We ran AM05 on Sr2TiRuO6 (space group P4/mmm) and found that its DOS within ~0.2 eV of EF is 0.386 states/eV per atom, its spin polarisation near the Fermi level is 10.34 % and its largest atomic spin magnetic moment is 0.194 μ_B.

When a nanosheet of ordered NbS1.5Se0.5 (on the lattice of Mo2S3Se) is calculated with DFT-PBE, the nearest-neighbor distance averaged over all atoms is 2.468 Å, the thickness excluding van der Waals radii is 3.412 Å and the Nb-site bond length averaged over the 6 nearest neighbours is 2.483 Å.

We ran DFT-PBE on ordered Si0.5Ge0.5 (space group Cm) (+0.8% biaxial strain in the (010) plane) and found that its min. optical phonon freq. at Γ (imag. as negative) is 89.36 cm⁻¹.

When Sb2Ge2Se2S3 (space group P3m1) is calculated with DFT (LDA) (remark: doubtful: it includes the strain energy of another functional's geometry), the heat of formation is -0.28 eV per atom.

We ran DFT-PBE on ordered Ga0.5Al0.5P (space group P3m1) (+1.5% uniaxial strain along [11-20], other dimensions held) (remark: doubtful) and found that its effective mass of electrons is 0.38 m₀.

When RuMn3Se8 (space group R-3) is calculated with DFT-PBEsol, the net magnetic moment μ is 0.26 μ_B/atom.

When Au2SrSnO4 (space group P-3m1) is calculated with rSCAN (remark: doubtful: it includes the strain energy of another functional's geometry), the heat of formation is -1.18 eV per atom.

We ran DFT (LDA) on a nanosheet of BiSbTe3 (-1.5% uniaxial strain in its plane, at right angles to a shortest lattice vector) and found that its VBM depth below vacuum is 4.52 eV.

When B2 ScRu (space group Pm-3m) (+3% biaxial strain in the (111) plane) is calculated with PET-OMAD-S (machine-learned potential), the volume per atom is 16.3 Å^3/atom. As measured, unstrained ScRu (Pm-3m) has a volume of 16.43 Å³/atom (diffraction).

When PbSnSTe (space group R3m) (at 2 GPa) is calculated with DFT (LDA), the volume per atom is 26.4 Å^3/atom.

We ran DFT (LDA) on PbGa2O4 (space group Cc) (-0.75% biaxial strain in the (001) plane) and found that its volume per atom is 14.5 Å^3/atom. In experiments on unstrained PbGa2O4 (P1), the volume is 15.07 Å³/atom (diffraction).

When ZrPtSi (space group F-43m) is calculated with DFT (LDA), the computed lowest direct band-gap energy E_dir is 1.857 eV.